Simulation summary

According to r²SCAN, ilmenite CdSnO3 (R-3) (remark: without LO-TO splitting) has a highest Γ-point phonon frequency of 623 cm-1. At the PBEsol level, L12-ordered CoPt₃ (+3% biaxial strain in the (001) plane, other dimensions held) shows a magnetic moment of 0.8 Bohr magnetons per atom. In experiments on unstrained Co0.25Pt0.75 (Pm-3m), the saturation moment per atom is 0.7 μB. At the r²SCAN level, SrHgAsH (P3m1, #156) shows a computed minimum direct energy gap of 0.624 eV. According to PET-OMAD-S (machine-learned potential), HfAgGa (P-6m2) (on the lattice of HfPdGa) has a softest optical mode frequency at q = 0 (negative if unstable) of 84.63 cm-1. At the SevenNet-0 (machine-learned potential) level, MgAgBi (P63mc) shows a softest optical mode frequency at q = 0 (negative if unstable) of 26.40 cm-1. At the PBEsol+DMFT level, Hf6NiSb2 (P-62m) shows a largest long-lived d-shell local moment in the paramagnetic state of 0.056 Bohr magnetons, a maximum instantaneous local moment of a d shell of 1.079 Bohr magnetons and a ratio of the quasiparticle effective mass to the band mass of 1.025. At the PBEsol level, InAlB₂N₄ (I4̄2m, #121) shows a G_VRH of 141.3 GPa, a polycrystalline Young's modulus (Hill) of 354.4 GPa, a C11 of 353.8 GPa, a C12 of 176.3 GPa and a C13 of 165.0 GPa. According to PBEsol, InSb-IV (Cmcm, #63) (+2.4% uniaxial strain along [100], other dimensions held) has a DOS within ~0.4 eV of E_F of 0.396 states/eV per atom, an E(ε) − E(0) of 6.201 meV atom⁻¹ and a longitudinal stress in uniaxial tension (+) or compression (−) of 3.012 GPa. According to HSE06, RbNaHgF₆ (P312, #149) has an average volume per atom of 20 Å^3/atom. At the MACE-MPA-0 (machine-learned potential) level, AgCuS (Cmcm, #63) (remark: without LO-TO splitting) shows a highest Γ-point phonon frequency of 309 cm-1. At the HSE06 level, ordered Ga₂Te₁.₅Se₁.₅ (P1, #1) shows a computed bandgap energy of 2.1 eV. At the rev-vdW-DF2 level, L12 Pt3Sn (Pm-3m) (-1% biaxial strain in the (001) plane) shows an average volume per atom of 17 Å^3/atom. In experiments on unstrained Pt3Sn (Pm-3m), the volume is 16.00 Å³/atom (diffraction). According to vdW-DF-cx, LuBrI2 (P21/m) (remark: doubtful: it relaxed to a cell whose proportions differ from the given one's by over 8%) has an average volume per atom of 33 Å^3/atom. At the PBEsol level, Ca₃W₂P₆ (I4/mmm, #139) shows a computed bandgap energy of 0.0 eV. At the HSE12+SOC level, TiMoC (Pmn2₁, #31) shows a computed bandgap energy of 0.0 eV. According to r²SCAN, Pb₂SbBr (R3̄m, #166) has a mass density of 7.552 g/cm³, an average nearest-neighbor distance ⟨d_NN⟩ of 3.184 Å, a lattice parameter a of 4.582 Å, a c of 22.35 Å and a mean bond length between the Pb site and its 6 nearest neighbours of 3.239 Å. According to PBEsol, BaNiO3 (P63mc) (+2.4% uniaxial strain along [1-100], other dimensions held) (remark: doubtful: the cells may differ in a second way, such as a distortion that only some of them made, so their differences needn't come from the stated change; without LO-TO splitting) has a highest Γ-point phonon frequency of 632 cm-1. At the PBEsol level, CuSnF6 (P-1) shows a softest optical mode frequency at q = 0 (negative if unstable) of 92.79 cm-1. According to r²SCAN, Sr₅BaO₆ (C2/m, #12) has an average volume per atom of 18 Å^3/atom. At the r2SCAN+D3(BJ) level, Lu₂PbBr₂ (R3̄m, #166) (on the lattice of Lu2PbCl2) shows an average nearest-neighbor distance ⟨d_NN⟩ of 2.885 Å and a mean bond length between the Br site and its 3 nearest neighbours of 2.875 Å. According to PBEsol, BaB₂HfO₆ (R3̄, #148) (+2% uniaxial strain along [11-20], other dimensions held) has a softest optical mode frequency at q = 0 (negative if unstable) of 71.50 cm-1. At the PET-MAD-S 1.6+D3(BJ) (machine-learned potential) level, KTaN₂ (I4̄2d, #122) (remark: without LO-TO splitting) shows a highest Γ-point phonon frequency of 939 cm-1. According to HSE06, BaCu₂SiSe₂Te₂ (C2, #5) has a computed bandgap energy of 1.9 eV. At the r²SCAN level, La2MnO4 (I4/mmm) (remark: doubtful: the run may have ended in a false, metastable or unconverged electronic or spin state) shows a largest local magnetic moment (spin contribution) of 2.654 Bohr magnetons.